{"compound": "TiMoTe4", "system": "nanosheet", "method": "HSE06", "remark": "doubtful: this k-mesh is coarse for a metal", "WF [eV]": 4.88}
{"compound": "GaAl2PAs2", "space_group": "Imm2", "method": "TPSS", "hole effective mass (harmonic mean over directions) [m0]": 0.237}
{"compound": "rhombohedral bismuth", "method": "PBE", "ρ_calc [g/cc]": 9.420, "average distance from each atom to its closest neighbor [Å]": 3.108, "unit cell dimension a [Å]": 4.585, "unit cell dimension c [Å]": 12.14, "mean distance d_avg of the 3 nearest atoms from the Bi site [Å]": 3.108, "lab value": "density = 9.808 g/cm³ (298 K), a = 4.55, c = 11.862 Å (α, rhombohedral, hexagonal axes)"}
{"compound": "CsYTi2O6", "space_group": "P4/mmm", "method": "SevenNet-0 (machine-learned potential)", "wavenumber of the lowest-lying optical phonon at the Brillouin zone centre (negative if imaginary) [1/cm]": -241.8}
{"compound": "Ni3Fe", "space_group": "C2/m", "method": "PBE", "distance from iron to the closest atom in its first coordination shell [Å]": 2.499, "maximum first-shell Fe–neighbour separation r_max [Å]": 2.508}
{"compound": "Cu3Au-type PaIr3", "system": "+1.2% (001) biaxial strain", "method": "PET-MAD-S 1.6 (machine-learned potential)", "remark": "without LO-TO splitting", "highest optical phonon frequency at Γ [1/cm]": 159}
{"compound": "CuNiSeTe", "space_group": "R3m", "system": "4 GPa", "method": "r2SCAN", "theoretical bandgap energy [eV]": 0.00}
{"compound": "CdHgZnS3", "space_group": "P3m1", "method": "MACE-MPA-0 (machine-learned potential)", "V/N [Å3/atom]": 24.5}
{"compound": "CdMgZn2Se4", "space_group": "P-42m", "system": "+0.8% biaxial strain in the (110) plane", "method": "PBE+D3(BJ)", "theoretical direct band gap [eV]": 1.133}
{"compound": "MnCo6Pt", "space_group": "P4/mmm", "system": "uniaxial [110] strain of +2%", "method": "PBEsol", "remark": "doubtful", "density of electronic states g(E) within roughly 0.2 eV on either side of the Fermi level [states/eV per atom]": 1.151, "spin polarization near the Fermi level [%]": -56.35, "maximum local spin moment [μB]": 2.539, "strain-induced change in total energy [meV per atom]": 4.721, "uniaxial stress (tension positive) [GPa]": 6.422}
{"compound": "rutile GeO2", "space_group": "P42/mnm", "system": "+1.6% biaxial strain in the (001) plane", "method": "MACE-MPA-0 (machine-learned potential)", "strain-induced change in total energy [meV per atom]": 4.640, "mean in-plane stress (negative in compression) [GPa]": 4.549}
{"compound": "NiCoO2", "space_group": "R-3m", "system": "+0.75% (0001) biaxial strain", "method": "rigid-ion Morse (force field)", "strain-induced change in total energy [meV per atom]": 0.684, "mean in-plane stress (negative in compression) [GPa]": 1.087}
{"compound": "B1 silver chloride", "system": "+1.6% (111) biaxial strain", "method": "GFN1-xTB (tight binding)", "remark": "without LO-TO splitting", "highest optical phonon frequency at Γ [1/cm]": 129, "lab value": "unstrained AgCl (Fm-3m): highest zone-centre phonon = 119 cm⁻¹ (25 K, far-infrared reflection)"}
{"compound": "Ta2Mo2S7Se", "space_group": "P3m1", "system": "+1.5% (0001) biaxial strain", "method": "PBE+D3(BJ)", "strain along the (0001) plane normal [%]": -0.407}
{"compound": "NiCdSn8", "space_group": "C222", "method": "r2SCAN", "theoretical bandgap energy [eV]": 0.00}
{"compound": "LaYGa2O6", "space_group": "P4/mmm", "system": "6 GPa", "method": "PBEsol", "remark": "doubtful", "hole effective mass (harmonic mean over directions) [m0]": 0.911}